DFT results

Within DFT (PBE), wurtzite Si$_{0.5}$Ge$_{0.5}$ [P6$_{3}$mc, hexagonal] is found to have a calculated band gap of 0.37 eV. As measured, Si0.5Ge0.5 (alloy, amorphous) has an optical gap of 1.45 eV (film, hydrogenated a-Si,Ge:H, about 50 at.% Ge, glow discharge, Tauc plot).
Within DFT (PBE), the (001) surface plane of MnP-type cobalt arsenide (film 8.8 angstroms in thickness) is found to have a calculated band gap of 0.00 eV. When bulk CoAs (Pnma) is measured, the band gap is 0 eV (metallic, no gap).
A film with its surfaces parallel to the (110) planes of iron mononitride (around 9 Å in thickness) was studied in DFT (r2SCAN), where its calculated band gap equals 0.00 eV.
PdTe2 [Pa-3] was studied in PBEsol0, where its calculated band gap equals 0.00 eV. When PdTe2 (C6, P-3m1) is measured, the band gap is 0 eV (a metal, no gap).
monoclinic Ga$_{6}$P$_{3}$SbAs$_{2}$ [Pm, monoclinic] was studied in DFT-LDA, where its calculated band gap equals 0.24 eV.
The (001) surface plane of monoclinic PtPdSe$_{2}$S$_{2}$ [P2$_{1}$/c, monoclinic] (film 8.4 angstroms in thickness) was studied in HSE06@PBE, where its calculated band gap equals 0.56 eV.
Within HSE06@PBE, 1T-SnSSe is found to have a calculated band gap of 1.40 eV. In experiments on SnSSe (alloy, P-3m1), the band gap is 1.59 eV (nanostructure, diffuse reflectance).
Within HSE06@PBE, the (100) surface of CsCNO [Pnma] (11.7 Å film) is found to have a calculated band gap of 5.67 eV.
The (11$\bar{2}$0) surface plane of rhombohedral ordered MgTe$_{0.25}$Se$_{0.75}$ [R3m, rhombohedral] (film 4.3 angstroms in thickness) was studied in hybrid DFT (HSE06), where its calculated band gap equals 3.74 eV.
The (11$\bar{2}$0) surface plane of trigonal In$_{2}$AlSbAs$_{2}$ [P3m1, trigonal] (film 8.7 angstroms in thickness) was studied in DFT (r2SCAN), where its calculated band gap equals 1.27 eV.
Within rev-vdW-DF2, an isolated sheet of orthorhombic ordered W$_{0.5}$Mo$_{0.5}$Te$_{2}$ [Pmma, orthorhombic] (2 ML) is found to have a calculated band gap of 0.99 eV.
Ba2SrCaZr4O12 [I4/mmm] was studied in HSE06@PBE, where its calculated band gap equals 5.06 eV.
Within SCAN, monoclinic ordered AlTa$_{0.5}$Nb$_{0.5}$O$_{4}$ [Cm, monoclinic] is found to have a calculated band gap of 4.12 eV.
Within DFT (PBEsol), tetragonal ordered PbSe$_{0.5}$S$_{0.5}$ [P4/mmm, tetragonal] (remark: doubtful: the gap is so narrow that the bands may be crossed or inverted) is found to have a calculated band gap of 0.08 eV. Experiment gives PbSe0.5S0.5 (alloy, Fm-3m) a band gap of 0.33 eV (300 K).
orthorhombic In$_{2}$SiGeO$_{7}$ [Imma, orthorhombic] was studied in DFT (r2SCAN), where its calculated band gap equals 2.27 eV.
Within DFT (PBE), the (110) surface plane of tetragonal TaRu$_{2}$Al [P4/mmm, tetragonal] (film 6.5 angstroms in thickness) is found to have a calculated band gap of 0.00 eV.
A (11-20) film of K2PtC2 (about 10 Å thick (on the ordered crystal's own axes), with Cs for the outermost K) was studied in DFT (PBEsol), where its calculated band gap equals 0.87 eV.
Within optB86b-vdW, the (110) surface plane of B1 indium nitride (film 8.2 angstroms in thickness) is found to have a calculated band gap of 0.00 eV. In the lab, bulk InN (phase not stated) shows a band gap of 0.7 eV (typical value).
The (001) surface plane of karrooite (magnesium dititanate) [Cmcm, orthorhombic] (film 5.1 angstroms in thickness) was studied in DFT (PBE), where its calculated band gap equals 2.72 eV. When bulk MgTi2O5 (Cmcm) is measured, the band gap is 3.6 eV (298 K).
Within HSE06@PBE, wurtzite tin carbide is found to have a calculated band gap of 1.78 eV.
Within hybrid DFT (HSE06), the (110) surface of rock-salt BaS [Fm-3m] (20.2 Å film) is found to have a calculated band gap of 2.54 eV. Experiment gives bulk BaS (Fm-3m) a band gap of 3.78 eV.
Within DFT (r2SCAN), rhombohedral strontium titanate [R3m, rhombohedral] is found to have a calculated band gap of 2.37 eV. In the lab, SrTiO3 (Pm-3m) shows a band gap of 3.2 eV (powder, photoelectrochemical photocurrent spectrum).
Sb2S3 [Pnma] was studied in PBE0@PBE, where its calculated band gap equals 2.35 eV. Measurements on Sb2S3 (Pnma) find a band gap of 1.7 eV (orthorhombic stibnite, single crystal, optical absorption).
The (111) surface plane of cubic silver oxide (film 5.4 angstroms in thickness) was studied in HSE06+D3(BJ), where its calculated band gap equals 1.63 eV. As measured, bulk Ag2O (Pn-3m) has a band gap of 1.2 eV (300 K).
Within DFT (r2SCAN), the (10$\bar{1}$0) surface plane of hexagonal MnNbC$_{2}$ [P6$_{3}$/mmc, hexagonal] (film 7.3 angstroms in thickness) (remark: doubtful) is found to have a calculated band gap of 0.00 eV.
ScAl3N4 [P3m1] was studied in HSE03, where its calculated band gap equals 4.13 eV.
Within DFT (PBE), rhombohedral Li$_{2}$AgIn$_{2}$ [R3m, rhombohedral] is found to have a calculated band gap of 0.00 eV.
Within WC, the (110) surface plane of cubic Li$_{3}$In [Fm$\bar{3}$m, cubic] (film 9.4 angstroms in thickness) is found to have a calculated band gap of 0.00 eV.
orthorhombic ordered Sc$_{0.4}$In$_{0.2}$Ga$_{0.4}$N [Imm2, orthorhombic] was studied in DFT (PBE), where its calculated band gap equals 1.49 eV.
wurtzite zinc oxide [P6$_{3}$mc, hexagonal] was studied in WC, where its calculated band gap equals 0.66 eV. In the lab, ZnO (P63mc) shows a band gap of 3.25 eV (direct).
The (110) surface plane of cubic zinc selenide (film 17.9 angstroms in thickness) was studied in MS2, where its calculated band gap equals 1.99 eV. Experiment gives bulk ZnSe (sphalerite, F-43m) a band gap of 2.58 eV (at Γ).
monoclinic SiGeN$_{2}$O [Cc, monoclinic] was studied in DFT (r2SCAN), where its calculated band gap equals 4.47 eV.